DFT results

According to r2SCAN+rVV10, Bi2 O6 Zn1 Zr1 (P2_1/c) has a ρ of 8.11 g/cc, an energy relative to competing phases of 65 meV/atom and an E_coh of 5.07 eV/atom.

According to r²SCAN, Lu1 Ni1 O3 (Pnma) has a site magnetic moment (max.) of 0.94 μB, a Js of 0.23 T, a spin polarization ratio at the Fermi energy (absolute value) of 100 % and an E(lowest non-FM order) − E(FM) of 31 meV per magnetic atom. Measurements on Lu1 Ni1 O3 (Pnma) find an ordered moment of 1.4 μB (for Ni, the larger of two Ni sites' moments, at 2 K, by neutron diffraction, on a powder).

At the r²SCAN level, ordered Sr0.5Ca0.5NiO2 (I4/mmm) (remark: the magnetic order is undecided) shows a site magnetic moment (max.) of 0.70 μB, a Js of 0.18 T, a spin polarization ratio at the Fermi energy (absolute value) of 12 % and an E(lowest non-FM order) − E(FM) of 1 meV per magnetic atom.

At the r2SCAN+rVV10 level, SrGePN3 (Cmc21) shows a net magnetic moment μ of 0.00 Bohr magnetons per atom.

According to GGA-PBEsol, Ca1 Sc2 Si2 (Cmce) (remark: the magnetic order is undecided) has a net magnetic moment μ of 0.02 Bohr magnetons per atom.

According to r²SCAN, ordered NiSb0.25As0.75 (Cmcm) has a B0 of 141 GPa.

According to r2SCAN+U, Fe8 O16 Ti3 (Cc) has an E_form of -2.12 eV/atom.

According to r²SCAN, O4 W1 Zr1 (Imm2) has an atomic volume of 12.1 Å³ per atom.